DFT results

According to r2SCAN, Mn2AlB2 MAB phase [Cmmm] has a theoretical bandgap of 0.00 eV. When it is measured, the band gap is 0 eV (metallic, no gap).

At the HSE12s level, the (10-10) surface of ScPd2Ga [P63/mmc] (11.1 Å film) shows a theoretical bandgap of 0.00 eV.

According to BEEF-vdW, the (11-20) surface of InGa4AsSb4 [R3m] (4.3 Å film) has a theoretical bandgap of 1.09 eV.

At the DD-PBE0 level, MgBeC [F-43m] shows a theoretical bandgap of 1.72 eV.

At the r2SCAN level, CoPtCu5 [Cm] shows a theoretical bandgap of 0.00 eV.

At the PBEsol+DMFT level, V3PtN [C2/m] shows a theoretical bandgap of 0.00 eV.

At the r2SCAN level, Ag3Pd5 [Imm2] shows a theoretical bandgap of 0.00 eV.

According to HSEsol, an atomically thin sheet of Hf3Pt2Se10 [C2/m] (2 ML) has a theoretical bandgap of 1.21 eV.